Simulation summary

Q: What does PBEsol+U give for orthorhombic GeSiO4 (Cmmm) (on the lattice of SnSiO4)?
A: The calculated energy band gap is 0.58 eV.

Q: What does SevenNet-0 (machine-learned potential) give for trigonal CdMnTe2 (P3m1) (remark: not the ground state)?
A: The formation energy is -0.30 eV/atom.

Task: estimate the GW (G0W0 from PBE) result for trigonal lithium metathioborate (P3m1) (+1% uniaxial strain along [0001]).
Answer: calculated energy band gap 1.91 eV

Q: What does rSCAN give for monoclinic InSc5N6 (Cm)?
A: The m_h* (harmonic average over directions) is 0.456 m_e.

Task: estimate the r2SCAN+rVV10 result for tetragonal Pb2GaSbO6 (P4/mmm) (+2% biaxial strain in the (100) plane).
Answer: average volume per atom 12.7 Å³ per atom

Task: estimate the GGA-PBEsol result for hexagonal BaVSe3 (P63/mmc).
Answer: net magnetic moment μ 0.16 μ_B/atom

Q: What does MEAM (force field) give for gamma-TiAl (P4/mmm) (-1.2% biaxial strain in the (100) plane) (remark: without LO-TO splitting)?
A: The maximum zone-center phonon frequency (no LO-TO splitting) is 397 cm^-1.

Q: What does PBE+D3(BJ) give for trigonal Sn3S5Se (P3m1) (-1.5% uniaxial strain along [0001])?
A: The average volume per atom is 22.6 Å³ per atom.

Task: estimate the GGA-PBE result for fluorite-type PtSn2 (Fm-3m).
Answer: average volume per atom 23.4 Å³ per atom
As measured, it has a volume of 22.19 Å³/atom (diffraction).

Q: What does GGA-PBEsol give for Ti2W5 (Fmmm) (+1% uniaxial strain along [100])?
A: The average volume per atom is 15.7 Å³ per atom.

Task: estimate the MACE-MPA-0+D3(BJ) (machine-learned potential) result for trigonal gadolinium scandium oxide (P3m1).
Answer: elastic tensor component C11 234.2 GPa, elastic tensor component C12 156.2 GPa, elastic tensor component C13 104.8 GPa, elastic tensor component C33 184.3 GPa and elastic tensor component C44 80.19 GPa

Q: What does GGA-PBEsol give for Sr2HfTiO6 (P4/mmm) (at 3 GPa) (remark: doubtful)?
A: The m_h* (harmonic average over directions) is 1.215 m_e.